Computed values

## Cs6Cu2Si2Te7Se [Cm]
DD-r2SCANH with spin-orbit coupling results
theoretical bandgap energy: 2.57 eV

## LiBa2InTe3 [P3m1]
r2SCAN+rVV10 results
modulus of rigidity: 8 GPa
E-modulus: 21 GPa

## Au4Cs [#187]
r²SCAN results
photon-energy span of the hyperbolic band: 1.35 eV
C* value in CIELAB colour space: 4
lightness L*: 75
color coordinate a*: 3
CIELAB b*: 2
lowest of the three principal plasma energies: 1.62 eV

## rocksalt ScO
r²SCAN results
net spin moment: 0.00 Bohr magnetons per atom

## Nd2Zn6Ge3 [P-62m], (11-21) surface, another cut
r²SCAN results
E_surf: 1.08 J/m²

## Hf2YYbSi8C3N11 [#1]
HSE results
theoretical bandgap energy: 2.42 eV

## WAlLiSiN4 [#160]
HSE results
theoretical minimum direct band gap: 2.72 eV
theoretical SOC-corrected band gap: 1.53 eV

## SnPbSe2 [#160]
HSE results
formation energy from the elements: -0.49 eV/atom

## MgZnS2 [P-4m2], temperature: 300
HSE results
largest eigenvalue of the κ_l tensor at 300 K (HSE06 + BTE): 18.69 W/mK
average isotopically pure lattice thermal conductivity at 300 K (BTE, HSE06): 18.41 W/mK
τ_4ph⁻¹/τ_tot⁻¹ for heat-carrying phonons at T = 300 K (HSE06, Boltzmann equation): 9.1 %
Λ_50 at 300 K (phonon BTE, HSE06): 90.1 nm
lattice thermal conductivity along the a axis at 300 K from the Boltzmann transport equation with HSE06: 18.69 W/mK
κ_L along b at 300 K (BTE, HSE06): 18.69 W/mK

## NbTiBaKO6 [#6]
r²SCAN results
clamped-ion dielectric permittivity ε(∞): 5.10
lowest zone-centre optical mode frequency: 111 cm⁻¹
highest zone-centre phonon wavenumber with the longitudinal-optical (LO) correction: 838 cm⁻¹
average polar-mode frequency ⟨ω⟩: 175 cm⁻¹

## Au8Mg6La3Ca3LiTe6 [#129]
r²SCAN results
resistivity–mean free path product: 25.4 10⁻¹⁶ Ω m²
best-axis ρλ product: 16.9 10⁻¹⁶ Ω m²
current spin polarisation (positive for majority spin): 0.00 %

## Be2Ti [#191], spin-restricted
r²SCAN results
crystal density: 3.21 g/cc
atomization energy per atom: 4.26 eV/atom
Fermi-level density of states: 0.586 per eV per atom
measured: Be2Ti (Fd-3m): density 3.262 g/cm³ (X-ray density)

## VF2 [#62]
r2SCAN+U results
B_0: 50 GPa

## Be2Ti3O8 [C2/m]
r2SCANh results
theoretical minimum direct band gap: 2.89 eV
crystal density: 3.96 g/cc
formation energy ΔE_cp relative to the most competing phases: 184 meV/atom

## BeHf2GeTe [#187]
r2SCAN+rVV10 results
crystal density: 10.40 g/cc
formation energy ΔE_cp relative to the most competing phases: 24 meV/atom
atomization energy per atom: 5.47 eV/atom
Fermi-level density of states: 0.17 per eV per atom

## Y3Se2S [#71]
r²SCAN results
crystal density: 5.50 g/cc
formation energy ΔE_cp relative to the most competing phases: 14 meV/atom
atomization energy per atom: 5.49 eV/atom
Fermi-level density of states: 0.45 per eV per atom

## ZrTiO4 [P2/c]
HSE results
theoretical bandgap energy: 4.38 eV
measured: ZrTiO4 (alloy, Pbcn): band gap 3.65 eV (diffuse reflectance at room temperature)

## Sr6Mg23In [Fm-3m]
r²SCAN results
net spin moment: 0.05 Bohr magnetons per atom

## Ir3Sr2Sb [#166]
r2SCAN, intrinsic part, bands filled at 300 K results
r2SCAN SHC: 262 ħ/e S/cm
r²SCAN intrinsic SHC for a spin current polarized along its flow direction: 441 ħ/e S/cm

## AlSi4P [P3m1]
r2SCAN+rVV10 results
average volume per atom: 20.3 Å³ per atom

## LuLiF4 [#112]
r²SCAN results
net spin moment: 0.00 Bohr magnetons per atom

## ordered TlTe0.5S0.5 [#69], temperature: 300, bands: hse06, doping: 20
Boltzmann transport at a constant relaxation time (r2SCAN's bands fitted to HSE06's, with spin-orbit coupling) results
constant-relaxation-time thermoelectric power for 10²⁰ electrons/cm³ at 300 K: -52 uV/K
conductivity effective mass at an electron concentration of 10²⁰ cm⁻³ and 300 K: 0.27 m₀
Fermi surface complexity factor at 300 K for an electron concentration of 10²⁰ cm⁻³: 1.6
maximum n-type power factor at 300 K (τ = 10 fs): 3.6 μW/(cm K²)
peak thermoelectric power factor (PF) for electrons along the most favorable axis at 300 K with a constant relaxation time of 10 fs: 4.1 μW/(cm K²)
n-type PF_best/PF_worst at 300 K and the optimal doping for the best axis: 1.4

## (331) OsRuNbEr surface [#216]
r²SCAN results
E_surf: 2.32 J/m²

## ordered Ge0.75Si0.25O2 [#71]
evGW0 results
theoretical bandgap energy: 5.51 eV